Computed values

Task: estimate the MACE-MPA-0 (machine-learned potential) result for orthorhombic ordered Cd0.5Zn0.5Te [Pmm2, no. 25].
Answer: volume 33 Å³ per atom

Task: estimate the MGGAC result for rhombohedral B4NP2As [R3m, no. 160].
Answer: computed band gap 0.7 eV

Q: What does GGA-PBEsol give for tetragonal intermetallic MgLaZnIn2 [I-4m2, no. 119]?
A: The bulk modulus is 59 GPa.

Q: What does DFT-LDA give for trigonal CdZrSeO6 [P312, no. 149]?
A: The bulk modulus is 131 GPa.

Q: What does r²SCAN give for orthorhombic ordered K2Si0.5Ge0.5Sb2 [I222, no. 23]?
A: The volume is 37 Å³ per atom.

Q: What does HSE give for NbVAu2 [P4/mmm]?
A: The computed band gap is 0.0 eV.

Q: What does PET-OMAD-S (machine-learned potential) give for hexagonal hafnium platinum silicide HfPtSi [P-62m, no. 189]?
A: The elastic Debye temperature is 306.7 K.

Task: estimate the r²SCAN result for orthorhombic vanadium molybdenum niobium carbide VMo2NbC4 [Cmmm, no. 65].
Answer: density of states within about 0.2 eV of the Fermi level 0.504 states/eV per atom

Task: estimate the HSE result for SrIn2I4 [C2/m] (at 1 GPa).
Answer: volume 42 Å³ per atom

Task: estimate the GAM result for orthorhombic niobium metal (Nb) [Fddd, no. 70] (at 9 gigapascals).
Answer: volume 18 Å³ per atom
Experimentally, Nb (Im-3m) at ambient pressure has a volume of 18.56 Å³/atom (diffraction).

Task: estimate the GGA-PBEsol result for tetragonal Sm2SbO2 [I4/mmm, no. 139].
Answer: volume 20 Å³ per atom

Q: What does B3PW91 give for InAlN2 [R3m] (+3% biaxial strain in the (10-10) plane)?
A: The computed smallest direct gap is 1.887 eV.
Measurements on Al0.5In0.5N (alloy, wurtzite, P63mc) find an optical gap of 2.56 eV (film, sputtered on sapphire, degenerate n-type 10^20-10^21 cm-3, Burstein-Moss shifted).